Computed values

## Mn3O4F2 in Pnnm, no. 58
PBE+U results
total magnetic moment per atom: 1.22 μB/atom

## CuGaW2O8 in P2, no. 3, +1.5% biaxial strain in (010), no Poisson relaxation
DFT (PBE) results
electron band mass: 1.50 m₀

## CdI2, isolated sheet, in-plane ε_xx = ε_yy = -2%
DFT-LDA results
hole effective mass m_h* harmonically averaged over directions: 0.542 m₀
E_strain: 5.403 meV atom⁻¹
mean in-plane stress (σ_xx + σ_yy)/2 (negative in compression): -0.895 N/m

## FeCoPtNi in Pmmm, no. 47, sheared by +4.5% between the [010] and [100] axes
DFT (PBEsol) results
total magnetic moment per atom: 1.39 μB/atom
measured: unstrained Fe0.25Co0.25Ni0.25Pt0.25 (alloy, Fm-3m): saturation moment per atom 1.456 μB (50 K, isothermal magnetization curve)

## InAlSb2 in P-4m2, no. 115, under biaxial strain of -1.5% in the (001) plane
DFT (PBEsol) results
remark: without LO-TO splitting
maximum zone-center phonon frequency (no LO-TO splitting): 317 cm-1

## GeBi2Se2Te2, isolated sheet
DFT (PBEsol) results
remark: without LO-TO splitting
maximum zone-center phonon frequency (no LO-TO splitting): 183 cm-1

## Cs4BaBr6 in R-3c, no. 167, +3.6% uniaxial deformation along [11-20], cell otherwise fixed
revPBE results
calculated energy gap: 4.46 eV

## SnO in Cmc2_1, no. 36
rev-vdW-DF2 results
electron band mass: 0.29 m₀

## WSSe in P3m1, no. 156
rev-vdW-DF2 results
K_0: 48 GPa

## MoSTe, isolated sheet, uniaxial strain of -1% parallel to the shortest primitive vector
DFT (PBEsol) results
remark: doubtful
E_vac − E_VBM: 5.83 eV

## B4Ge in R-3m
MACE-MPA-0 (machine-learned potential) results
remark: without LO-TO splitting
maximum zone-center phonon frequency (no LO-TO splitting): 776 cm-1

## MnZnSb2O7 in C2, no. 5, -1.6% strain applied along the [010] axis
r2SCAN meta-GGA results
largest on-site spin moment: 4.537 μ_B
E_strain: 0.482 meV atom⁻¹
longitudinal stress in uniaxial tension (+) or compression (−): -0.494 GPa

## alpha-Al2O3 in R-3c
GW (G₀W₀@PBE) results
calculated energy gap: 8.84 eV
measured: band gap 9.0 eV (sapphire)

## Na6CdCl8 in Fm-3m
DFT (PBEsol) results
remark: without LO-TO splitting
maximum zone-center phonon frequency (no LO-TO splitting): 217 cm-1

## CsCl-type RuAl
DFT (PBE) results
K_0: 204 GPa
measured: bulk modulus 208 GPa (polycrystal, experimental column of Table 8)

## BaCdMgTeO6 in F-43m, no. 216
SevenNet-0 (machine-learned potential) results
mean atomic volume: 13.1 Å^3/atom

## VW3S8 in Pmm2, no. 25, at p = 8 GPa
r2SCAN+D3(BJ) results
a: 3.109 Å
cell length b: 11.42 Å
c: 5.389 Å
crystal density: 7.452 g/cm³
average nearest-neighbor distance: 2.355 Å
mean bond length between the V site and its 6 nearest neighbours: 2.322 Å

## CoB in Pnma
DFT (PBE) results
remark: doubtful
N(E) within ~0.2 eV of E_F: 0.193 states/eV per atom

## Hf3NbO8 in P4/mmm, no. 123
DFT (PBE) results
lowest zone-center optical phonon frequency (negative if imaginary): -222.1 cm-1

## ZrSSe, isolated sheet, lattice parameters set to SnSSe values
r2SCAN meta-GGA results
E_vac − E_VBM: 6.25 eV

## cubic CsGeI3 in Pm-3m
TPSS results
mean atomic volume: 42.0 Å^3/atom
measured: CsGeI3 (R3m): volume 42.79 Å³/atom (293 K, diffraction)

## TiO in P4_2/mmc, no. 131, at p = 10 GPa
DFT (PBEsol) results
average Fermi velocity: 2.149 10⁵ m/s

## Pt2GeSi in P2_1/m, no. 11, under biaxial strain of +1% in the (001) plane
DFT (PBEsol) results
N(E) within ~0.2 eV of E_F: 0.250 states/eV per atom
E_strain: 2.219 meV atom⁻¹
mean in-plane stress σ_∥ (positive = tensile): 2.521 GPa

## La2ScRuO6 in Fm-3m, no. 225
MACE-MPA-0 (machine-learned potential) results
ΔH_f: -2.84 eV per atom